Computed values

Task: estimate the PBE+D3 result for InGa3TeSe3 (space group P3m1) (+1.5% biaxial strain parallel to (0001), zero out-of-plane strain).
Answer: computed direct gap E_g,dir 0.182 eV

In the lab, unstrained C (Fd-3m) shows a smallest direct gap of 7.3 eV (ultraviolet reflectance with Kramers-Kronig analysis).
Q: What does B3PW91 give for 4H diamond (C) (space group P63/mmc) (uniaxially strained by +1.6% along [0001], zero transverse strain)?
A: The computed direct gap E_g,dir is 6.914 eV.

Task: estimate the DFT (PBEsol) result for ScAlO3 (space group R3c) (-1.2% axial strain in the [0001] direction).
Answer: computed direct gap E_g,dir 4.809 eV

Task: estimate the r2SCAN meta-GGA result for MgZn2Te3 (space group P3m1) ((11-20) biaxial strain, ε = -1.6%).
Answer: computed direct gap E_g,dir 1.819 eV

Task: estimate the DFT-LDA result for Zn3Se2Te (space group Imm2).
Answer: computed direct gap E_g,dir 1.007 eV

Task: estimate the HSE06@PBE result for SnSi2O6 (space group C222) (at the lattice parameters of GeSi2O6).
Answer: computed direct gap E_g,dir 5.141 eV

Q: What does HSE06@PBE give for cubic perovskite YAlO3?
A: The computed direct gap E_g,dir is 5.383 eV.

Q: What does SCAN give for Al3PAs2 (space group I-4m2) (uniaxially strained by +3.6% along [001], zero transverse strain)?
A: The computed direct gap E_g,dir is 2.231 eV.

As measured, unstrained Bi2Se3 (trigonal layered, R-3m) has a band gap of 0.2 eV (optical measurement).
Q: What does HSEsol give for Bi2Se3 (space group Pnma) ((010) biaxial strain, ε = -1.5%)?
A: The computed direct gap E_g,dir is 1.302 eV.

Q: What does PBEsol0 give for PbAs2S4 (space group Pnma) ((010) biaxial strain, ε = -0.75%)?
A: The computed direct gap E_g,dir is 2.175 eV.

Q: What does HSE06@PBE give for PbZrO3 (space group Amm2) (uniaxially strained by +1.5% along [010], zero transverse strain)?
A: The computed direct gap E_g,dir is 3.971 eV.

Experimentally, unstrained Mo0.5W0.5S2 (alloy, 2H, P63/mmc) has a smallest direct gap of 1.94 eV (80 K, reflectance spectroscopy).
Q: What does DFT (PBE) give for WMoS4 (space group P-6m2) (+2% axial strain in the [11-20] direction)?
A: The computed direct gap E_g,dir is 1.402 eV.

Task: estimate the rev-vdW-DF2 result for 2H delafossite CuInO2 (remark: doubtful: the gap is so narrow that the bands may be crossed or inverted).
Answer: computed direct gap E_g,dir 0.668 eV

Q: What does rev-vdW-DF2 give for MoW3Te8 (space group Imm2) (-0.75% axial strain in the [001] direction)?
A: The computed direct gap E_g,dir is 0.938 eV.

Task: estimate the rSCAN result for SnGe7S2Se6 (space group Pm).
Answer: computed direct gap E_g,dir 1.059 eV

Task: estimate the HSEsol result for Y2HfTiO7 (space group Cm).
Answer: computed direct gap E_g,dir 4.341 eV

Task: estimate the HSE06@PBE result for InGa2N3 (space group P63mc) (-1.5% biaxial strain in the (0001) plane, other dimensions held).
Answer: computed direct gap E_g,dir 1.571 eV

Q: What does DFT (PBE) give for GeHf5N8 (space group F-43m)?
A: The computed direct gap E_g,dir is 0.838 eV.

Task: estimate the PBEsol0 result for Li3SbS4 (space group P-43m).
Answer: computed direct gap E_g,dir 4.732 eV

Experiment gives PbSnO3 (Fd-3m) a band gap of 2.8 eV (powder, UV-vis diffuse reflectance).
Task: estimate the DFT (PBE) result for cubic perovskite PbSnO3 (space group Pm-3m) (remark: doubtful).
Answer: computed direct gap E_g,dir 2.185 eV

Measurements on Ba2BiTaO6 (R-3) find a band gap of 3.2 eV (film, 40 nm, optical absorption).
Task: estimate the r2SCAN meta-GGA result for Ba2BiTaO6 (space group I4/m) (-1.2% axial strain in the [001] direction).
Answer: computed direct gap E_g,dir 2.987 eV

Q: What does DFT (PBE) give for cadmium dolomite (MgCdC2O6) ((0001) biaxial strain, ε = -1.5%)?
A: The computed direct gap E_g,dir is 4.464 eV.

Experimentally, ZnS (P63mc) has a band gap of 3.87 eV.
Task: estimate the DFT (PBEsol) result for wurtzite ZnS (space group P63mc).
Answer: computed direct gap E_g,dir 2.146 eV

When unstrained LiBiO3 (Pccn) is measured, the optical gap is 1.8 eV (diffuse reflectance).
Task: estimate the PBE0@PBE result for LiBiO3 (space group R3c) (at the lattice parameters of LiNbO3).
Answer: computed direct gap E_g,dir 2.977 eV

Q: What does DFT (PBE) give for Cd4SSeTe2 (space group R3m) ((0001) biaxial strain, ε = +4.5%)?
A: The computed direct gap E_g,dir is 0.283 eV.

Task: estimate the DFT (PBEsol) result for SnGe3Te4 (space group Pm) ((001) biaxial strain, ε = +3%).
Answer: computed direct gap E_g,dir 0.434 eV

Task: estimate the SCAN result for LaSb5O12 (space group R-3m).
Answer: computed direct gap E_g,dir 3.815 eV

Task: estimate the TPSS result for WSeTe (space group P63mc).
Answer: computed direct gap E_g,dir 1.311 eV

Task: estimate the PBE0@PBE result for CsSnI3 (space group P4/mbm).
Answer: computed direct gap E_g,dir 1.739 eV

In the lab, unstrained SiO2 (P42/mnm) shows an optical gap of 8.75 eV (single crystal, 290 K, optical absorption threshold).
Task: estimate the DFT (PBEsol) result for orthorhombic tridymite (SiO2) (space group C2221) ((001) biaxial strain, ε = +1.5%).
Answer: computed direct gap E_g,dir 5.555 eV

Q: What does PBE0@PBE give for InGa3S4 (space group P3m1)?
A: The computed direct gap E_g,dir is 2.822 eV.

Q: What does PBE0@PBE give for α-Ga4GeO8 (space group C2/m)?
A: The computed direct gap E_g,dir is 4.838 eV.